Computed values

According to PBEsol, Ba2HfO4 (I4/mmm) (-2% uniaxial strain along [001]) has a lowest ω_opt(Γ) (< 0 if imaginary) of 90.74 cm^-1.

According to MACE-MPA-0 (machine-learned potential), δ′-NbN (P63/mmc) (+1.6% biaxial strain in the (0001) plane) has a strain energy of 9.191 meV atom⁻¹ and an average in-plane stress (tensile positive) of 8.415 GPa.

At the r2SCAN level, CdSnSTe (P3m1) shows a hole eff. mass (directional harmonic avg.) of 0.384 mₑ.

At the LDA level, W3MoTe8 (Pm) shows a DOS within ~0.4 eV of E_F of 0.288 states/eV per atom.

At the SCAN level, Ta3AlC2 MAX phase shows a DOS within ~0.4 eV of E_F of 0.178 states/eV per atom.

According to mBJ, NaLiSnMoO6 (R3) has a computed electronic band gap of 2.94 eV.

At the PBEsol level, L10 PdZn (uniaxial strain ε = -2% along [100]) shows a DOS within ~0.2 eV of E_F of 0.209 states/eV per atom, an avg. Fermi velocity v_F of 11.15 10⁵ m/s, a strain energy of 3.061 meV atom⁻¹ and an axial stress under uniaxial loading (tensile positive) of -3.431 GPa.

According to PBE0, baddeleyite-type HfO2 (biaxially strained by -1% in the (100) plane) has a computed E_g (direct) of 6.346 eV. When unstrained HfO2 (monoclinic, P21/c) is measured, the smallest direct gap is 5.61 eV (powder, 300 K, diffuse reflectance).

According to PBE+U, CsFeSe2O8 (P321) has a total magnetic moment per atom of 0.00 Bohr magnetons per atom.

At the PBEsol level, LuYCu6 (R-3m) (keeping the LuYAg6 lattice) shows a computed electronic band gap of 0.00 eV.

According to r2SCAN+rVV10, PtMoSe4 (P2/m) has a V/N of 21.5 A^3/atom.

At the r2SCAN+D3(BJ) level, wurtzite GaAs shows a θ_D from elastic constants of 347.6 K. Measurements on GaAs (zincblende, F-43m) find a Debye temperature of 344 K (300 K).

At the r2SCAN level, ScTaO4 (Cmmm) (remark: doubtful) shows an electron effective mass m* of 0.86 mₑ.

According to r2SCAN, Ga2AlSb3 (P3m1) has a hole eff. mass (directional harmonic avg.) of 0.115 mₑ.

At the PBE level, NiPb2 (Pnnm) shows a DOS within ~0.2 eV of E_F of 0.584 states/eV per atom, an orientationally averaged unscreened plasma frequency of 5.135 eV and a ⟨ρλ⟩ (orientational average) of 12.65 10⁻¹⁶ Ω m².

At the PBEsol level, alpha-PbO2-type TiO2 shows a direction-averaged optical dielectric constant of 7.440 and a directionally averaged long-wavelength refractive index of 2.728. Measurements on TiO2 (phase not stated) find a refractive index of 2.7. Measurements on TiO2 (rutile, P42/mnm) find an electronic permittivity of 7.37 (weighted mean over directions).

At the WC level, ZrOS (F-43m) shows a hole eff. mass (directional harmonic avg.) of 0.579 mₑ.

According to PBEsol, CdZnSSe (P3m1) has a computed E_g (direct) of 1.117 eV. In the lab, Cd0.5Zn0.5S0.5Se0.5 (wurtzite, P63mc) shows a band gap of 2.43 eV (film, 300 K, optical transmission).

At the PBE level, ZrTiO4 (I41/amd) (+1% biaxial strain in the (100) plane) shows a unit cell dimension c of 6.493 Å, a calculated density of 4.421 g/cm³, a mean NN distance of 1.867 Å, a d_min(Ti–first shell) of 1.813 Å, a first-shell Ti bond distance (max.) of 1.823 Å and a strain perpendicular to the (100) plane of -0.804 %. When unstrained ZrTiO4 (orthorhombic, Pbcn) is measured, the density is 5.06 g/cm³.

According to rVV10, Nb2Si3C3Sn2 (P3m1) has a computed electronic band gap of 0.00 eV.

According to SevenNet-0 (machine-learned potential), PdRu3Si2 (P-3m1) (at 3 GPa) has a V/N of 13.6 A^3/atom.

At the HSE06@PBE level, ZrSiC2 (P3m1) (P3m1 chemical order, 25% hetero-pairs) shows a computed electronic band gap of 1.42 eV.

At the r2SCAN level, Mg10TlGa (C2) shows a ΔE_f of -0.02 eV per atom.

According to MACE-MPA-0 (machine-learned potential), SnAl2HfO6 (P4/mmm) has a K_0 of 192 GPa.